Benchmark for hexagonal LiBeSb

### Volume
| source | value | notes |
|---|---|---|
| HSE06+D3 | 15.55 Å³/atom | calculated |
| expt. | 16.78 Å³/atom | diffraction |